PBEsol predicts that B1 BaO has a temperature derivative of the energy gap near 300 K at constant lattice parameters of 0.041 meV/K, a clamped-ion dielectric permittivity within GGA-PBEsol of 4.2 and an average energy of the IR-active phonons calculated with PBEsol of 48 meV. Measurements on it find an electronic permittivity of 3.9 (square of refractive index).
HSE06 predicts that MgTiF6 [Fm-3m] has a calculated energy band gap of 6.94 eV.
r2SCAN gives copper oxide (Cu2O3) [R-3c] a maximal altermagnetic spin-splitting energy of 0.40 eV, an average AM spin splitting of 0.068 eV and an energy of the lowest non-altermagnetic order relative to the lowest altermagnetic order of 23.6 meV per magnetic atom.
r2SCAN predicts that titanium tantalum boride (Ti2TaB6) [R-3m] has a volume of 8.7 Å3/atom.
r2SCAN predicts that radium ruthenium oxide (RaRu2O6) [P-31m] has a maximum local moment m_max of 1.60 μB and a saturation magnetic polarisation Js of 0.50 T.
r2SCAN predicts that intermetallic NaInSn2 [P2_12_12_1] has an E_form of -0.22 eV/atom.
PBE predicts that AuCu3-type USn3 has an E_form of -0.15 eV/atom. When it is measured, the formation enthalpy is -96.6 kJ/mol (298 K).
r²SCAN+rVV10 gives Bi [Pbcm] a volumetric mass density of 10.38 g/cm³, an E_hull (compound itself excluded from the hull) of 104 meV atom⁻¹, a cohesive energy Ec of 2.44 eV/atom and a total DOS at the Fermi energy of 0.36 per eV per atom. Experiment gives Bi (R-3m) a cohesive energy of 2.15 eV per atom. Experiment gives Bi (rhombohedral, R-3m) a density of 9.807 g/cm³ (299 K).
r²SCAN+U predicts that NiTcF6 [R-3] has a maximum local moment m_max of 1.74 μB, a saturation magnetic polarisation Js of 0.12 T and a lowest energy among non-FM spin configurations, referenced to FM of -25 meV per magnetic atom.
r2SCAN predicts that DyAuGe [P63mc] has an E_form of -0.93 eV/atom.
PBE predicts that Ca4CuBN4 [P4/mmm] has a volume of 15.0 Å3/atom.
r²SCAN+U+rVV10 gives iron oxide (Fe2O3) [C2/m] an E_form of -1.66 eV/atom. When Fe2O3 (α, R-3c) is measured, the formation enthalpy is -825.5 kJ/mol (298 K).
r²SCAN+rVV10 gives calcium lead selenide (Ca3PbSe4) [Pm-3m] a bulk modulus B of 54 GPa.
r2SCAN gives marcasite-type RuSb2 an E_form of -0.29 eV/atom. In the lab, RuSb2 (Pnnm) shows a formation enthalpy of -50.4 kJ/mol (give or take 0.016, by direct synthesis calorimetry).
r²SCAN+U gives rubidium palladium chromium fluoride (RbPdCrF6) [Imma] a volumetric mass density of 4.19 g/cm³ and an E_hull (compound itself excluded from the hull) of 10 meV atom⁻¹.
PBE gives Cs2Al2S3I2 [P-43m] an E_form of -1.26 eV/atom.